DFT results

trigonal LiSiC2 [P-3m1]; r2SCAN; ρ_calc 1.62 g/cm^3; formation energy ΔEcp relative to the most competing phases 428 meV/atom; cohesive energy 5.14 eV atom⁻¹
tetragonal ZrBeSi [I41md]; r2SCAN; total magnetic moment per atom 0.00 μB/atom
rhombohedral Ba2Ir2I [R-3m]; PBE; formation energy per atom -0.79 eV atom⁻¹
orthorhombic K2NiTe2 [Immm]; r2SCAN; high-frequency dielectric constant 6.76
rock salt lanthanum arsenide [Fm-3m]; PBEsol, quasi-harmonic to first order; PBEsol coefficient of linear thermal expansion (CLTE) at 300 K, averaged over the three axes 9.5 ×10⁻⁶ K⁻¹; average linear thermal expansion coefficient from 300 to 1000 K calculated with PBEsol 9.7 ×10⁻⁶ K⁻¹; average Grüneisen parameter at 300 K (PBEsol) 1.42
orthorhombic Cs2GeBrCl3 [Aem2]; r2SCAN; calculated E_gap 2.25 eV
orthorhombic AcBiBr [Cmcm]; r²SCAN+rVV10; solar absorptance of a flat surface 61 %; plasmonic quality factor −ε1/ε2 at 633 nm 0.00; reflectance at 633 nm 37 %
cubic MnFeAl2 [Fm-3m]; PBE; total magnetic moment per atom 0.67 μB/atom; vs lab value: MnFeAl2 (alloy, Pm-3m): saturation moment per atom 0.4725 μB (5 K, vibrating sample magnetometry)